Simulation summary

NaLaGe2Se4 (space group Cm)
functional: DFT (r2SCAN)
calculated direct gap E_g^dir: 1.07 eV

Li2GeI4 (space group Pnma)
functional: hybrid DFT (HSE06)
calculated direct gap E_g^dir: 2.48 eV
calculated band gap with SOC: 2.37 eV

wadeite-type K₂Si₄O₉
functional: hybrid DFT (HSE06)
calculated direct gap E_g^dir: 6.99 eV

olivine-type Al₂MgS₄
functional: hybrid DFT (HSE06)
calculated direct gap E_g^dir: 4.06 eV
expt.: optical gap 4.33 eV (at 13 K, by optical absorption, on a single crystal)

Sr₂H₂IBr (space group No. 99)
functional: hybrid DFT (HSE06)
calculated direct gap E_g^dir: 4.63 eV

Ca₄YO₁₀B₃ (space group No. 8)
functional: hybrid DFT (HSE06)
calculated direct gap E_g^dir: 6.25 eV

NaTlBi2Se4 (space group R-3m)
functional: hybrid DFT (HSE06)
calculated direct gap E_g^dir: 1.04 eV

NiTe₂ (space group No. 15)
functional: hybrid DFT (HSE06)
calculated direct gap E_g^dir: 0.98 eV

ScCuBaS₃ (space group No. 63)
functional: hybrid DFT (HSE06)
calculated direct gap E_g^dir: 2.00 eV
expt.: band gap 2.06 eV (powder, diffuse reflection spectroscopy)

BiCaO₃ (space group No. 146)
functional: hybrid DFT (HSE06)
calculated direct gap E_g^dir: 2.29 eV

Cd₂SrBrCl₅ (space group No. 156)
functional: hybrid DFT (HSE06)
calculated direct gap E_g^dir: 4.42 eV

TiGe₂F₆ (space group No. 12)
functional: hybrid DFT (HSE06)
calculated direct gap E_g^dir: 0.33 eV

NbO₂I (space group No. 40)
functional: hybrid DFT (HSE06)
calculated direct gap E_g^dir: 1.94 eV

Ag₃NaO₂ (space group No. 72)
functional: hybrid DFT (HSE06)
calculated direct gap E_g^dir: 1.79 eV
volumetric mass density: 6.43 g/cm3
formation energy ΔE_cp relative to the most competing phases: -16 meV/atom

AuHS (space group No. 12)
functional: hybrid DFT (HSE06)
calculated direct gap E_g^dir: 2.23 eV

NbNaS₂ (space group No. 194)
functional: hybrid DFT (HSE06)
calculated direct gap E_g^dir: 1.82 eV